Computed values

| crystal | symmetry | system | measured | theory | remark | result |
|---|---|---|---|---|---|---|
| ScTiRu2 | P4/mmm | (114) surface | - | PBEsol | - | E_surf 2.65 J m⁻² |
| Sc4Ti3O12 | R3m | (11-20)-oriented surface | - | r2SCAN | - | E_surf 1.04 J m⁻² |
| Zn3Ta2Se3 | Pmc2_1 | wavelength: 555, thickness: 200 | - | r2SCAN, from the optical spectrum | - | Drude plasma frequency 1.85 eV |
| Cd2AsI | Pbam | - | - | r2SCAN+rVV10 | - | lattice contribution to the thermal conductivity along a at 300 K (Boltzmann transport, r2SCAN functional) 0.77 W/m·K; κph(300 K) parallel to b from the Peierls–Boltzmann equation at the r²SCAN level 0.45 W/m·K; κL,c(300 K) from DFT (r2SCAN) + phonon BTE 0.97 W/m·K; phonon mean free path at which the normalized cumulative κL reaches 0.5 (BTE with r2SCAN, T = 300 K) 14.7 nm; direction-averaged phonon thermal conductivity of the isotopically pure crystal at 300 K from the Boltzmann transport equation with r2SCAN 0.73 W/m·K; r2SCAN BTE 4ph share of heat-carrying phonon scattering at T = 300 K 26.5 % |
| GaAlSi2As2 | P6_3mc | - | - | HSE06 with spin-orbit coupling where it matters, over all directions | - | electron band mass 0.37 mₑ |
| LiFe2CrV2O8 | P4_32_12 | transition: Curie | - | HSE06 fit to orders | - | Curie temperature TC in the mean-field approximation (energy-mapping method, HSE06) 489 K; Curie–Weiss temperature ΘCW from a spin-model fit to HSE06 energies of magnetic orders -498 K; magnon band width W_mag (HSE06 fit to spin configurations) 100 meV; HSE06 spin wave stiffness coefficient from exchange constants fitted to spin configurations 735 meV Å² |
| CaGa2Si2As2 | R-3m | - | - | HSE06, with r2SCAN's spin-orbit correction | - | theoretical energy gap of the photodiode's absorbing layer 0.73 eV |
| rhombohedral KNbO3 | R3m | - | highest zone-centre phonon 600 cm⁻¹ (A1(TO) frequency) | r2SCAN | without LO-TO splitting | maximum zone-center phonon frequency (no LO-TO splitting) 591 1/cm |
| PtBe4Zn | F-43m | - | - | r2SCAN | - | density ρ 8.48 g/cc; energy above the convex hull of competing phases 12 meV atom⁻¹; cohesive energy Ec 4.17 eV/atom; density of states at the Fermi energy 0.14 per eV per atom |
| WBO3 | R-3c | temperature: 300 | - | r2SCAN+U | without scattering by spins | lattice thermal conductivity along the most conductive direction at 300 K (BTE, r2SCAN+U) 36.16 W/m·K; r2SCAN+U BTE mean phonon thermal conductivity at 300 K neglecting phonon-isotope scattering 36.11 W/m·K; a-axis lattice thermal conductivity κ_lat at 300 K (r2SCAN+U, phonon BTE) 36.16 W/m·K; lattice contribution to the thermal conductivity along b at 300 K (Peierls–Boltzmann equation, r2SCAN with a Hubbard U correction) 36.16 W/m·K; κL along c at 300 K (r2SCAN+U, phonon BTE) 33.58 W/m·K |
| Ti2CdN | P6_3/mmc | spin-orbit: if heavy | - | r2SCAN | - | electrical resistivity of a square nanowire 8 nm wide at 300 K (r2SCAN, with any SOC correction) 33.2 μΩ-cm |
| Li2Ge2Te3 | Cm | - | - | r2SCANh | - | V/N 26.1 Å³ per atom |